Compound, Symmetry, Case, Theory, Remark, E_form [eV atom⁻¹], observed
Sn2TaS5Se, "Cm, monoclinic", -, DFT (LDA), doubtful: it includes the strain energy of another functional's geometry, -0.66, -
RbGeCl3, "P21/m, monoclinic", -, SCAN, doubtful: it includes the strain energy of another functional's geometry, -1.51, -
NbSSe, "P63mc, hexagonal", "sheet, 1 layer", PBE+D3(BJ), -, -0.91, -
gamma-Si3N4, Fd-3m, -, DFT-PBE, doubtful: it includes the strain energy of another functional's geometry, -0.95, "formation enthalpy = -776 kJ/mol (powder, oxide melt drop solution calorimetry)"
ReMoS3Se, "Pm, monoclinic", -, PET-OMat-S (machine-learned potential), doubtful: it includes the strain energy of another functional's geometry, -0.55, -
Al6As5P, "Cm, monoclinic", -, DFT-PBEsol, -, -0.46, -
ReMnS4, "P-1, triclinic", -, DFT-PBE, doubtful: it includes the strain energy of another functional's geometry, -0.53, -
Bi2O2Se, "I4/mmm, tetragonal", -, DFT-PBE, -, -0.95, "formation enthalpy = -437.7 kJ/mol (298 K, temperature dependence of measured decomposition pressure)"
rocksalt SrO, "Fm-3m, cubic", -, DFT-PBEsol, -, -2.83, "formation enthalpy = -141 kcal/mol, or -3.06 eV/atom (rock salt)"
ZnCd3Se4, "Amm2, orthorhombic", -, PET-OMAD-S+D3(BJ) (machine-learned potential), -, -0.50, -
PtZrP2F2, "Pm, monoclinic", "sheet, 1 layer", DFT (LDA), doubtful: it includes the strain energy of another functional's geometry, -1.66, -
Zn2HgCdS4, "R3m, rhombohedral", -, MACE-MPA-0 (machine-learned potential), -, -0.57, -
IrPt3Si4, "Cm, monoclinic", -, WC, doubtful: it includes the strain energy of another functional's geometry, -0.75, -
Sn2HfS6, "C2/m, monoclinic", "sheet, 1 layer", PET-OMat-S+D3(BJ) (machine-learned potential), -, -0.82, -
MoTa3W2Nb4, "Amm2, orthorhombic", -, DFT-PBE, -, -0.05, -
NiPt2Pd3Si3, Amm2, -, DFT-PBEsol, -, -0.72, -
HfZrSe4, "I-4m2, tetragonal", -, DFT-PBEsol, -, -1.18, -
Nb5MoN6, P-6m2, -, PET-MAD-S 1.6 (machine-learned potential), -, -1.14, -
Hf3SeS5, "P31m, trigonal", -, DFT (LDA), doubtful: it includes the strain energy of another functional's geometry, -1.63, -
SnSi3, "P1, triclinic", -, DFT-r2SCAN, doubtful: it includes the strain energy of another functional's geometry, 0.27, -
GaAlIn3ScY2N8, "Cm, monoclinic", -, DFT-PBEsol, doubtful: it includes the strain energy of another functional's geometry, -0.75, -
NbS, "P-6m2, hexagonal", -, DFT-PBEsol, -, -1.12, -
Sc4YN5, "C2/m, monoclinic", -, revTPSS, doubtful: it includes the strain energy of another functional's geometry, -1.93, -
PtPdSTe, "R3m, rhombohedral", "sheet, 1 layer", rev-vdW-DF2, -, -0.12, -
WAl6O12, "R-3, rhombohedral", -, TPSS, doubtful: it includes the strain energy of another functional's geometry, -2.79, -
Sn3Si5, "Cm, monoclinic", -, DFT-r2SCAN, -, 0.23, -
CrMgO4, "Cmcm, orthorhombic", -, DFT-PBEsol, -, -2.21, "CrMgO4 (phase not stated): formation enthalpy = -321.1 kcal/mol, or -2.321 eV/atom (298 K)"
Mo4S3Se2Te3, "Pm, monoclinic", -, rev-vdW-DF2, -, -0.62, -
wurtzite-derived MgGeN2, -, -, WC, doubtful: it includes the strain energy of another functional's geometry, -0.78, -
SnZnNa2O4, "C2/m, monoclinic", -, SevenNet-0 (machine-learned potential), -, -1.66, -
Mo2S3Se, P21/m, "sheet, 1 layer", rev-vdW-DF2, -, -0.88, -
Ta2Ba4O9, "P63/m, hexagonal", -, DFT-r2SCAN, doubtful: it includes the strain energy of another functional's geometry, -3.20, -